Calculated properties

Mo2SbSe2 (P21/m, no. 11) by r2SCAN → volume per atom 20.3 Å³/atom
FeCoAs2 (P21/m, no. 11) by r2SCAN → volume per atom 13.5 Å³/atom
γ-Zn3(PO4)2 (P21/c, no. 14) by r2SCAN → volume per atom 12.3 Å³/atom [measured: Zn3(PO4)2 (C2/c): volume = 12.80 Å³/atom (diffraction)]
Ni6InPo2 (I4mm, no. 107) by r2SCAN → volume per atom 16.0 Å³/atom
Ag7Sb (Pmmn, no. 59) by r2SCAN → volume per atom 18.4 Å³/atom
K4ZnO3 (Cc, no. 9) by r2SCAN → volume per atom 19.4 Å³/atom
Tl2Cd2O3 (C2/m, no. 12) by r²SCAN+rVV10 → volume per atom 17.7 Å³/atom
Nb5Si3 (I4/mcm, no. 140) by r2SCAN → volume per atom 16.1 Å³/atom [measured: volume = 15.91 Å³/atom (diffraction)]
ZrRe47 (P-62m, no. 189) by r2SCAN → volume per atom 14.9 Å³/atom
SrNi2Si2 (I4/mmm) by r2SCAN → volume per atom 16.7 Å³/atom
CaLa2Se4 (I-42d, no. 122) by r2SCAN → volume per atom 26.6 Å³/atom
Sr2Cu2O5 (Pmmm, no. 47) by r2SCAN → volume per atom 12.4 Å³/atom
rocksalt YS by r²SCAN+rVV10 → volume per atom 20.9 Å³/atom [measured: volume = 20.65 Å³/atom (diffraction)]
YBi(PO4)2 (I-4m2, no. 119) by r2SCAN → volume per atom 12.5 Å³/atom
niccolite (NiAs) by PBE → volume per atom 14.5 Å³/atom [measured: volume = 14.07 Å³/atom (diffraction)]
IrSi2 (P4/mmm, no. 123) by r2SCAN → volume per atom 15.0 Å³/atom